Simulation summary

MoFeY2CSi2 in Cm, no. 8 / PBEsol / volume: 16.1 Å³/atom
HgCu2SiSe2Te2 in Ama2, no. 40 / PBEsol / volume: 24.8 Å³/atom
C4H5N3O5 in P-1, no. 2, +1.5% equibiaxial strain in (001) / SevenNet-0+D3(BJ) (machine-learned potential) / volume: 10.2 Å³/atom; vs experiment: unstrained C4H5N3O5 (P-1): volume 9.84 Å³/atom (170 K, diffraction)
MoCo4Ta5 in P4/mmm, no. 123 / EAM (force field) / volume: 14.8 Å³/atom
CsCuAs in C2/m / HSE12s / volume: 32.1 Å³/atom
Ru2CoPtNi2 in P4mm / r2SCAN (remark: doubtful) / volume: 12.5 Å³/atom
Cd3HgS4 in Amm2, +1.5% biaxial strain in the (010) plane / HSE06 / volume: 27.3 Å³/atom
AuSrO2 in C2/m, no. 12, -1.5% uniaxial strain parallel to [010] / WC / volume: 15.4 Å³/atom
triclinic CaGe2O5, +1% equibiaxial strain in (010) / r2SCAN / volume: 11.6 Å³/atom; vs experiment: unstrained CaGe2O5 (P-1): volume 11.35 Å³/atom (diffraction)
AlBrI2 in P-1, no. 2, P = 2 GPa / rev-vdW-DF2 / volume: 33.5 Å³/atom
Co4WTi5 in P4/mmm, no. 123, P = 4 GPa / PBEsol / volume: 13.0 Å³/atom
wurtz-stannite Cu2MgSiS4, -0.75% equibiaxial strain in (100) / HSE06 / volume: 18.8 Å³/atom; vs experiment: unstrained Cu2MgSiS4 (Pmn21): volume 18.83 Å³/atom (293 K, diffraction)